compound; symmetry; system; method; remark; result; experiment
further Cl atom added to Mo(110) with an existing Cl coverage of 5.3 atoms nm⁻²; -; 1.12 nm² cell; rev-vdW-DF2; the layer rearranges into a higher form than its reference, and a lower one may exist; "Bader charge on the adsorbate (net) -0.57 e; work function shift upon adsorption 0.06 eV; highest harmonic vibrational frequency of the adsorbate 257 cm-1"; -
p(2×2) asymmetric-dimer reconstruction of clean Si(100); -; Xe atom (no bond to the surface) of reacted XeF2 (split into Xe (with no bond to the surface) and 2 × F (on Si)), coverage 0.85 per nm²; r2SCAN ΔSCF on r2SCAN+rVV10 geometries; "its lab check passed, but had no case like this; other products may be lower"; Xe 3d5/2 XPS binding energy referred to the vacuum level of the surface before adsorption and calibrated to a single measured peak 675.37 eV; -
CH3NH* on Ni(111); -; -; rev-vdW-DF2; -; "Bader charge on the adsorbate (net) -0.29 e; ΔΦ_ads at an area of 0.85 nm² per adsorbate -0.71 eV; highest harmonic vibrational frequency of the adsorbate 3295 cm-1"; -
amorphous indium gallium zinc oxide with an atomic ratio of In:Ga:Zn = 1:4:1; -; O atom (bonded to 1 In and 2 Ga at 1.81 to 2.10 Å), defect-free, quenched sample 1; HSE06 on r2SCAN geometries; "such values missed their lab check; a learned potential made the glass"; C_Q (e²qQ/h) of ¹⁷O 5.84 MHz; -
atomic fluorine adsorbed on the Al–Ni-terminated (110) surface of NiAl; -; 1.4 F atoms/nm², most stable site; RPBE on rescaled rev-vdW-DF2 geometries; "the same calculation in rev-vdW-DF2 missed its lab check on pure metals; has an imaginary mode, so a lower structure may lie near"; adsorption energy (F taken from gaseous HF minus ½ H2, negative if exothermic) -0.85 eV; -
rhombohedral YOF; R-3m; Zn on Y's site; DFT (r2SCAN); this charge state isn't settled; "nearest-neighbour Zn–O distance, charge state +2 2.00 Å; magnitude of the Zn displacement from its lattice site for defect charge +2 0.62 Å"; -
In; I4/mmm; -; r2SCAN+SOC; not checked against measurements; "total EPC strength λ 1.19; transport e-ph coupling strength in the a direction, λtr,a 0.981; c-axis transport electron–phonon coupling constant 1.13; logarithmic average phonon frequency ω_log 4.83 meV"; electron–phonon coupling constant 0.805 (inversion of superconducting tunnelling spectra)
zinc blende Al0.83Sc0.17N with O on 6.25% of the anion sites and compensating vacancies on 2.08% of the cation sites; -; stress-free, one quasi-random Al39Sc8N45O3 cell; HSE06 on r2SCAN+rVV10 geometries; this method missed its lab check; calculated band gap Eg (counting any defect levels) 3.40 eV; -
SiH2 adsorbed on Ni/Si-terminated NiSi(010) (axes b < a < c); -; -; optB88-vdW//rev-vdW-DF2; the same calculation in rev-vdW-DF2 missed its lab check; E_form using SiH4 gas and H2 gas as references -1.03 eV; -
elementary step AlH(CH3)Cl* + * → Al(CH3)Cl* + H* on θ-CuAl2(001) with Al termination; -; -; r2SCAN+rVV10//rev-vdW-DF2; the same calculation in rev-vdW-DF2 missed its lab check; "activation energy from the adsorbed reactant 0.70 eV; apparent activation energy relative to the gas-phase reactant -1.25 eV"; -
monoclinic As2Se3; -; copper substituting for arsenic (Cu_{As}), on the 4e site with 3 Se neighbours at a mean 2.43 Å; hybrid DFT (HSE06); -; "nearest-neighbour Cu–Se distance, charge state +2 2.40 Å; magnitude of the Cu displacement from its lattice site for defect charge +2 1.95 Å; nearest-neighbour Cu–Se distance, charge state -1 2.32 Å; magnitude of the Cu displacement from its lattice site for defect charge -1 0.92 Å; nearest-neighbour Cu–Se distance, charge state -2 2.34 Å; magnitude of the Cu displacement from its lattice site for defect charge -2 0.94 Å"; -
P4mm BaTiO3(001) ferroelectric capacitor with VO2-terminated SrVO3(001) top and bottom electrodes in short circuit; -; 17 cation planes thick, ending in BaO, cubic perovskite SrVO3 strained to fit the film, abrupt single-domain model, planes counted from the interface that the polarization points away from; r2SCAN+rVV10; not checked against measurements; "out-of-plane polar displacement of cations relative to anions in cation layer 13 0.09 Å; out-of-plane polar displacement of cations relative to anions in cation layer 14 0.11 Å; out-of-plane polar displacement of cations relative to anions in cation layer 15 0.08 Å; out-of-plane polar displacement of cations relative to anions in cation layer 16 0.09 Å; out-of-plane polar displacement of cations relative to anions in cation layer 17 0.05 Å"; -
monolayer NbOBr2 (NbOI2 type); -; at +4% strain along the metal-oxygen chain axis with the other axis held, relaxed from a polar start; r2SCAN+rVV10; this method missed its lab check; polar displacement of the metals along the metal-oxygen chain axis 0.235 Å; -
near-interface V_O in a HfO2/SiO2/Si(001) heterostructure; -; 0.4 Å into the amorphous SiO2 from interface 3, the second interface of SiO2 with HfO2, total charge +1, reaction: H in the O vacancy → the vacancy + H on a nearby anion; DFT (r2SCAN); "one path at one site in one model; not checked against measurements"; "ΔE‡ (forward) 2.03 eV; reverse reaction barrier 0.87 eV; reaction energy (negative = exothermic) 1.16 eV"; -
Co-decorated Σ7(321)/[-111] STGB in fcc-Rh; -; 1.23 solute atoms per nm²; DFT (r2SCAN); this method missed its lab check; min. E_seg, E(most stable segregation site) − E(most stable site in bulk Rh) -0.22 eV; -
ionizing electron–RhCl(PF3)2 collision in the gas phase that yields the RhCl(PF3) cation, a neutral PF3 fragment and 2 free electrons; -; -; B2GP-PLYP-D3(BJ)//ωB97X-D3(BJ); not checked against measurements; Eth (thermochemical, 0 K) 11.02 eV; -
BaTaSe3; P6_3/mmc; r2SCAN structure; LAK + Boltzmann transport with a constant relaxation time; "the same calculation in r2SCAN missed its lab check on Hall coefficients for a constant mean free path; without dispersion, so weakly bound layers or chains may lie too far apart; so anisotropic that a polycrystal's value can lie far from the mean"; "ordinary RH (B ∥ a, B → 0, 295 K) -4.29 ×10⁻¹⁰ m³/C; low-field ordinary Hall coeff. (295 K, B ∥ c, n-type negative) -61.6 ×10⁻¹⁰ m³/C; ordinary Hall effect (OHE) coefficient averaged over orientations at 295 K (weak field, negative for electrons) -23.4 ×10⁻¹⁰ m³/C"; -
cubic BAs; F-43m; carbon substituting for arsenic (C_{As}), charge -1, no free-carrier scattering, 1e20 defects/cm³; PBEsol (partly with r2SCAN force constants) + T-matrix and Boltzmann transport; "the same calculation in r2SCAN missed its lab check on dopants that give free carriers; from a small supercell, whose images affect the defect strongly"; "κL (300 K, boundary MFP 20 nm) 19.1 W/(m·K); κL (300 K, boundary MFP 100 nm) 54.6 W/(m·K); κL (300 K, boundary MFP 1000 nm) 126 W/(m·K)"; -
the gas-phase ligand exchange SiH2I2 + Al(CH3)3 → SiHI2CH3 + AlH(CH3)2; -; -; CCSD(T)//ωB97X-D3(BJ); "not checked against measurements; its basis overbinds saddles with such heavy atoms, so the barrier is probably too low"; enthalpic barrier at 298 K from infinitely separated reactants along the singlet reaction path 63.0 kJ/mol; -
single Al atom on free-standing ML 1T-SnS2 with a top-bottom S vacancy pair at the shortest possible separation; -; -; HSE06+rVV10 on r2SCAN+rVV10 geometries; the same calculation in r2SCAN+rVV10 missed its lab check; "adsorption energy at the most stable site, relative to the isolated atom (positive = bound) 3.58 eV; relative energy of the permeation transition state (reference: isolated atom) -1.88 eV; ΔE_min (ref. adatom on pristine sheet) -0.14 eV; transition-state energy for passing through the sheet, relative to an adatom on the pristine sheet 1.55 eV"; -
cubic Y2O3; -; hydrogen in an interstitial position (H_{i}), charge +1, atom: Y with 6 O at 2.22 to 2.36 Å and 1 H at 2.32 Å, 2.3 Å from the defect; HSE06 ΔSCF on r2SCAN geometries; such values missed their lab check, which had only other elements; "Y 3d core-level shift relative to the same site in the perfect crystal 0.33 eV; Y 3d BE shift referenced to the mean over Y sites in the pristine host 0.30 eV"; -
O vacancy in the vicinity of the a-In2O3/a-HfO2 interface; -; 5.3 Å into the amorphous In2O3 from interface 2, at a site bonded to 4 In; HISS; "one site in one model; shallow levels aren't counted; the defect moves or rebonds away from this site; a lower structure may be missing"; charge state stable throughout the band gap of amorphous In2O3 2 e; -
organosilicate glass (SiCOH) with one methyl group to each Si (modelled as Si22C22O33H66); -; one Xe atom, at one cell's bottleneck, centred 1.88 Å from the nearest atom of the undisturbed glass, closest contact Xe to H 2.90 Å; r2SCAN on r2SCAN+rVV10 geometries; "not checked against measurements; the glass is a bond-switching model; what the saddle joins is unconfirmed; the barrier is only a lower bound for its path; one of the path's saddles is unconfirmed, so the barrier may be too low"; "permeation activation energy EP (maximum along the most favorable pathway through the glass, measured from the free gas) 0.78 eV; ETS − E_min for diffusion (TS: highest point of the easiest path through the glass, min: lowest-energy site) 0.60 eV"; -
HfZrO4; Pc; interstitial P, an ordered alloy, in the lowest form on its migration path; hybrid DFT (HSE06); "a rival form or path lies close; not checked against measurements"; "relaxation volume at charge -1, Fermi level at the top of the valence band 17.1 Å^3; charge-state -1 relaxation volume, Fermi level pinned to the conduction band edge 15.4 Å^3"; -
H loss from CHOH* to give COH* and H* on the Si-terminated (10-11) facet of hexagonal-phase MoSi2; -; -; RPBE//rev-vdW-DF2; not checked against measurements; reaction energy with each species adsorbed separately 0.31 eV; -
NH2/NH-terminated amorphous Si3N4 (4.3 NH2/nm², 4.3 NH/nm²); -; "reaction [C7H5O2]* + MoO2Cl2 → Cl* + [C7H5O2]MoO2Cl at a full inhibitor layer of benzoic acid (bound by PhCOOH + NH2* → C7H5O2* + NH3; 4.3 per nm²), 1.16 nm² cell, gas at 10 Pa"; transition-state theory on HSE06-D3(BJ)//r2SCAN+rVV10; "not checked against measurements; a higher saddle may lie on the way; its edge-sharing tetrahedra may be unusually reactive; one patch of a glass that a learned potential made; the slab has a lower form; with estimated vibrations"; common logarithm of the forward reaction rate coefficient (per second, from the adsorbed state) at 400 °C -8.8; -
gas-phase dissociation InH(NMe3) → In(NMe3) + H; -; -; ωB97M-V//ωB97X-D3(BJ); not checked against measurements; bond cleavage energy at 0 K 2.66 eV; -
α-Al2O3; R-3c; nitrogen-vacancy pair (N_{O}–Va_{O}), charge +2, spin 1/2, about C1 symmetry, nucleus: Al with 5 O at 1.86 to 1.97 Å and 1 N at 2.00 Å, 2.0 Å from the atom with the most spin; hybrid DFT (HSE06); -; "²⁷Al nuclear quadrupole coupling constant (NQCC) -1.71 MHz; quadrupolar asymmetry parameter ηQ 0.08; ∫(ρ↑ − ρ↓) dV over the atom's Voronoi cell 0.006 electrons; site-projected net spin of s character (PAW sphere) -0.001 electrons; integrated d spin density inside the atomic PAW sphere 0.002 electrons"; -
reaction Al(iPr-amd)I2* → Al(iPr-amd)I* + I* on Al/Co-terminated CoAl(110); -; iPr-amd: N,N'-diisopropylacetamidinate; harmonic transition-state theory on optB88-vdW//rev-vdW-DF2; "the same calculation in rev-vdW-DF2 missed its lab check on barriers; the program warned about an electronic state"; log10 of the reaction probability per incident gas molecule at 300 °C 0.0; -
gas-phase protolysis Mo(CH2CHCH2)Cp(CO)2 + CH3OH → Mo(CH2CHCH2)(CH3O)(CO)2 + CpH; -; -; ωB97X-D3(BJ); -; "r(Mo–C) of the reacting bond in the first reactant 2.29 Å; Mayer bond order of the first reactant's reacting molybdenum–carbon bond 1.94; Hirshfeld atomic charge on molybdenum in reactant 1 0.38 e; length of the reacting H–O bond in the second reactant 0.96 Å; Mayer bond order of the reacting H-O bond in the second reactant 0.98"; -
one Mn adatom on unsupported graphene with a tri-vacancy; -; -; rev-vdW-DF2 on r2SCAN+rVV10 geometries; the same calculation in r2SCAN+rVV10 missed its lab check; "adsorption energy at the most stable site, relative to the isolated atom (positive = bound) 5.54 eV; ΔE_min (ref. adatom on pristine sheet) -5.34 eV"; -
intermediate in the aqueous cleavage of the Si-N bond of Si(OH)3-NHSi(OH)3 (a cluster model of silicon nitride) by HF; -; "3 further explicit waters, etchant at 1 mol/L, associative path; at this point: adduct"; ωB97M-V/SMD//B3LYP-D4; -; "Wiberg index of the scissile Si–N bond to the leaving group 0.41; IAO charge on the central Si atom 1.91 e; leaving N atom charge (IAO) -0.98 e; Wiberg bond order (WBO) of the new silicon–fluorine bond 0.52"; -